First-principles data

Experiment gives ZrSiO4 (I41/amd) a volume of 10.99 Å³/atom (diffraction).
Q: What does LDA give for ZrSiO4 [P321]?
A: The average volume per atom is 20 Å³ per atom.

Q: What does PBEsol give for ScTaO₄ (scandium orthotantalate) [P-4m2, tetragonal] (at 2.5 GPa)?
A: The average volume per atom is 10 Å³ per atom.

Experimentally, LiNbO3 (R-3c) at ambient pressure has a volume of 10.29 Å³/atom (diffraction).
Q: What does PBEsol give for paraelectric lithium metaniobate (at 6 GPa)?
A: The average volume per atom is 10 Å³ per atom.

Q: What does PBEsol give for AlB3N2Sb2 [Cm]?
A: The average volume per atom is 13 Å³ per atom.

Task: estimate the PBEsol result for β-trigermanium tetranitride [P6₃/m, hexagonal] (started as P63/m).
Answer: average volume per atom 12 Å³ per atom

Task: estimate the PET-OMat-S (machine-learned potential) result for SiGe₅P₈ [Pm, monoclinic] (at 1.5 GPa).
Answer: average volume per atom 23 Å³ per atom

Task: estimate the MACE-MPA-0 (machine-learned potential) result for Ba₄Al₂TaNbO₁₂ [I4/mmm, tetragonal].
Answer: average volume per atom 13 Å³ per atom

Q: What does PET-OMAD-S+D3(BJ) (machine-learned potential) give for Mo₄SSe₅Te₂ [Pm, monoclinic] (-1.5% uniaxial strain along [010])?
A: The average volume per atom is 19 Å³ per atom.